Computed values

Crystal  Space group  Case  Theory  Remark  Electron affinity [eV]  measured
3R delafossite CuYO₂ (112̄0) surface  -  3.5 Å film  r2SCAN+rVV10  -  2.16  -
Sb₄SeTe₅  -  neutral vacant tellurium site (VTe) (site 2 of 3) in a sheet, 20-atom cell  r2SCAN  doubtful  4.44  -
B₂CS  -  sheet  PBE  doubtful  3.28  -
cassiterite (SnO₂)  -  (001) surface plane, 8.1 Å film  r2SCAN+rVV10  -  5.90  SnO2 (P42/mnm): electron affinity 4.8 eV
monoclinic WSeS  C2/m  sheet, 3 layers  rev-vdW-DF2  -  3.99  -
orthorhombic Ga₂PAs (100) surface  Pmn2₁  5.9 Å film  PBEsol  -  4.96  -
rhombohedral RbScO₂ (112̄0) surface  R3̄m  8.0 Å film  PBE  -  1.06  -
rhombohedral InGaO₃ (0001) surface  R3̄  9.4 Å film  vdW-DF-C09  -  4.61  -
trigonal ScInAlN₃ (112̄0) surface  P3m1  9.4 Å film  PBEsol  -  3.87  -
rhombohedral InGaAsSb (112̄0) surface  R3m  8.5 Å film  LDA  -  4.19  -
VF4  P21/c  sheet, 1 layer  PBE+D3(BJ)  -  6.98  -
alpha-GeSe  Pnma  sheet, 3 layers  LDA  -  3.93  GeSe (Pnma): electron affinity 4.27 eV (ionisation energy less the band gap)